Computed values

Q: What does PBE+D3(BJ) give for SbScSe2Te (space group R3m)?
A: The calculated density is 5.729 g cm⁻³, the mean distance to the closest neighbouring atom is 2.791 Å, the lattice parameter along the a axis is 3.984 Å, the c lattice constant is 28.62 Å and the mean distance d_avg of the 6 nearest atoms from the Sc site is 2.816 Å.

Q: What does PBE give for TcO₃ (space group Pm3̄m)?
A: The calculated density is 4.557 g cm⁻³ and the lattice parameter along the a axis is 3.760 Å.

Q: What does r2SCAN give for cubic perovskite BaPbO₃?
A: The calculated density is 8.209 g cm⁻³, the mean distance to the closest neighbouring atom is 2.327 Å, the lattice parameter along the a axis is 4.298 Å and the mean distance d_avg of the 6 nearest atoms from the Pb site is 2.149 Å.
Experiment gives it a density of 8.3 g/cm³ (perovskite) and a = 4.273 Å (cubic perovskite).

Task: estimate the PBEsol result for K2NiF4-type Rb₂MgF₄.
Answer: calculated density 3.992 g cm⁻³, mean distance to the closest neighbouring atom 2.246 Å, lattice parameter along the a axis 4.054 Å, c lattice constant 13.73 Å and mean distance d_avg of the 6 nearest atoms from the Mg site 2.019 Å
Experimentally, Rb2MgF4 (I4/mmm) has a = 4.055, c = 13.79 Å (K2NiF4 type).

Q: What does PBEsol give for LaIr₃Si₂ (space group P6/mmm)?
A: The calculated density is 12.88 g cm⁻³, the mean distance to the closest neighbouring atom is 2.576 Å, the lattice parameter along the a axis is 5.593 Å, the c lattice constant is 3.674 Å and the mean distance d_avg of the 4 nearest atoms from the Ir site is 2.446 Å.

Task: estimate the PBEsol result for antifluorite Mg₂Pb (-2% [110] uniaxial strain).
Answer: calculated density 5.388 g cm⁻³, mean distance to the closest neighbouring atom 2.935 Å, shortest Mg nearest-neighbour distance 2.935 Å, maximum first-shell bond length around magnesium 2.961 Å and mean transverse strain ε_trans 0.520 %
Experiment gives unstrained Mg2Pb (antifluorite, Fm-3m) a density of 5.1 g/cm³.

Q: What does PBE give for Sr₂NbHfO₆ (space group P4/mmm)?
A: The calculated density is 6.532 g cm⁻³, the mean distance to the closest neighbouring atom is 2.211 Å, the lattice parameter along the a axis is 4.098 Å, the c lattice constant is 8.213 Å and the mean distance d_avg of the 4 nearest atoms from the Nb site is 2.039 Å.

Task: estimate the PBEsol result for HfAu2 (space group I4/mmm).
Answer: calculated density 17.73 g cm⁻³, mean distance to the closest neighbouring atom 2.869 Å, lattice parameter along the a axis 3.518 Å, c lattice constant 8.664 Å and mean distance d_avg of the 10 nearest atoms from the Hf site 2.881 Å
Experiment gives it a = 3.52 Å (MoSi2 type).

Q: What does rev-vdW-DF2 give for Ni₂PBr (space group P6̄m2)?
A: The calculated density is 5.161 g cm⁻³, the mean distance to the closest neighbouring atom is 2.248 Å, the lattice parameter along the a axis is 3.779 Å, the c lattice constant is 17.82 Å and the average Ni-site bond length (first coordination sphere) is 2.267 Å.

Task: estimate the r2SCAN result for α-PbO2-type SnO2 (space group Pbcn).
Answer: calculated density 7.032 g cm⁻³, mean distance to the closest neighbouring atom 2.035 Å, lattice parameter along the a axis 4.732 Å, lattice constant b 5.743 Å, c lattice constant 5.238 Å and mean distance d_avg of the 6 nearest atoms from the Sn site 2.069 Å
When SnO2 (Pbcn) is measured, a = 4.714, b = 5.727, c = 5.214 Å (powder, X-ray diffraction, on the paper's own axes). When SnO2 (cassiterite, P42/mnm) is measured, the density is 6.99 g/cm³ (pure material).

Q: What does PBE give for ordered Nb₀.₅Ta₀.₅C (space group P4/mmm)?
A: The calculated density is 11.00 g cm⁻³, the mean distance to the closest neighbouring atom is 2.234 Å, the lattice parameter along the a axis is 3.172 Å, the c lattice constant is 4.468 Å and the mean distance d_avg of the 6 nearest atoms from the Nb site is 2.240 Å.

Task: estimate the PBEsol result for Ag₃Sn (space group Fm3̄m).
Answer: calculated density 10.02 g cm⁻³, mean distance to the closest neighbouring atom 2.877 Å, lattice parameter along the a axis 6.645 Å and mean distance d_avg of the 8 nearest atoms from the Ag site 2.877 Å
In the lab, Ag3Sn (Cu3Ti type (oP8), Pmmn) shows a density of 9.93 g/cm³.